DFT results

We ran DFT-r2SCAN on O3-NaRhO2 in R-3m, rhombohedral (temperature: 300, grain: 20) and found that its lattice thermal conductivity in its best direction at 300 K by the Boltzmann equation in r2SCAN is 55.44 W/(m K), its mean lattice thermal conductivity with one isotope of each element at 300 K by the Boltzmann equation in r2SCAN is 40.11 W/(m K), its share of the heat-carrying phonons' scattering that is by four-phonon collisions at 300 K by the Boltzmann equation in r2SCAN is 14 % and its free path beyond which half of the heat is carried at 300 K by the Boltzmann equation in r2SCAN is 74.0 nm.
When CaRh2O4 in P2/m is calculated with DFT-r2SCAN, the volume is 12.2 Å³ per atom. When CaRh2O4 (Pnma) is measured, the volume is 10.48 Å³/atom (diffraction).
When Hg3B2F7 in R-3m is calculated with r2SCAN+rVV10, the energy of formation is -2.19 eV per atom.
We ran r2SCAN, for the best-conducting or the mean polarisation on hexagonal YZnSb in P6_3/mmc, hexagonal and found that its energy of the lowest plasmon for the best-conducting or the mean polarisation is 14.83 eV.
When tetragonal CaRhH in P4/mmm, tetragonal is calculated with DFT-r2SCAN, the net moment is 0.00 μB per atom.
We ran r2SCAN+rVV10 on orthorhombic BC2N in Amm2, orthorhombic and found that its calculated Kane energy of the transition across the least direct gap is 3.76 eV.
We ran r2SCAN+rVV10 on orthorhombic KCuS in Pnma, orthorhombic and found that its lowest optical vibration is 23 cm⁻¹, its highest vibration at Γ, with the longitudinal shift is 432 cm⁻¹ and its frequency of Cu in step with its own copies is 181 cm⁻¹.
We ran DFT-r2SCAN on Cu2ZrSeS2 in Pmma and found that its volume is 19.0 Å³ per atom.